Calculated properties

## Al7N2P3As2 [Imm2], on the lattice of Ga7N2P3As2
DFT (PBEsol) results
mean nearest-neighbor separation: 2.226 Å
average distance from the Al site to its first coordination shell: 2.244 Å

## NbW2ReSe8 [P3m1]
DFT (PBE) results
magnetization M: 0.0 μ_B/atom

## Ti2CrN3 [C2/m]
DFT (PBE) results
magnetization M: 0.2 μ_B/atom

## PtSe2, sheet, -2% biaxial strain in its plane
DFT (PBE) results
E_strain: 9.590 meV per atom
average in-plane stress (tensile positive): -1.928 N/m

## GaB₂N₂P [P3m1, trigonal]
PET-OMAD-S (machine-learned potential) results
softest optical mode frequency at q = 0 (negative if unstable): 164.7 cm⁻¹

## OsPb [P2₁3, cubic]
DFT (PBEsol) results
formation energy per atom: 1.1 eV/atom

## Ag₃Cu₂CoSn₂ [R3m, rhombohedral]
DFT (PBE) results
magnetization M: 0.2 μ_B/atom

## Pt6PbSb [P4/mmm], +0.75% uniaxial strain along [110]
DFT (PBE) results
E_strain: 0.275 meV per atom
uniaxial tensile stress (negative in compression): 0.563 GPa

## indium gallium zinc oxide (InGaZnO₄) [R3m, rhombohedral], (0001) biaxial strain, ε = -1.2%
DFT (PBEsol) results
lattice strain Δd/d_0 of the (0001) planes: 1.154 %

## rock-salt titanium(III) nitride
DFT-LDA results
compression modulus: 326 GPa
experiment: bulk modulus 292 GPa

## Ti3TaSi8 [Cm], +3.6% uniaxial strain along [010]
SevenNet-l3i5 (machine-learned potential) results
E_strain: 8.693 meV per atom
uniaxial tensile stress (negative in compression): 5.340 GPa

## MgZn2SeTe2 [Cm]
DFT-LDA results
theoretical minimum vertical band gap: 0.795 eV

## BaYV₂O₆ [P1̄, triclinic]
DFT (r2SCAN) results
magnetization M: 0.3 μ_B/atom

## galena (lead monosulfide), +3.6% uniaxial strain parallel to [111]
PET-MAD-S 1.6 (machine-learned potential) results
volume per atom: 27 Å³/atom
experiment: unstrained PbS (Fm-3m): volume 25.86 Å³/atom (120 K, diffraction)

## chromium(III) nitride (CrN) [P6₃/mmc, hexagonal]
SevenNet-l3i5 (machine-learned potential) results
volume per atom: 8 Å³/atom
experiment: CrN (Fm-3m): volume 8.92 Å³/atom (diffraction)

## InGa3O6 [Cm], +1% biaxial strain in the (001) plane
PET-OMAD-S+D3(BJ) (machine-learned potential) results
volume per atom: 11 Å³/atom